Calculated properties

cubic GePb (F-43m); DFT-LDA (remark: without LO-TO splitting); highest Γ-point phonon frequency: 194 1/cm
tetragonal GaRu2Ti (P4/mmm); GGA-PBEsol (remark: without LO-TO splitting); highest Γ-point phonon frequency: 270 1/cm
antifluorite Mg2Si, -0.75% equibiaxial strain in (001); r2SCAN meta-GGA (remark: without LO-TO splitting); highest Γ-point phonon frequency: 293 1/cm [lab value: unstrained Mg2Si (Fm-3m): highest zone-centre phonon = 267 cm⁻¹ (at 300 K)]
trigonal AlNb (P-3m1); SevenNet-l3i5 (machine-learned potential) (remark: without LO-TO splitting); highest Γ-point phonon frequency: 370 1/cm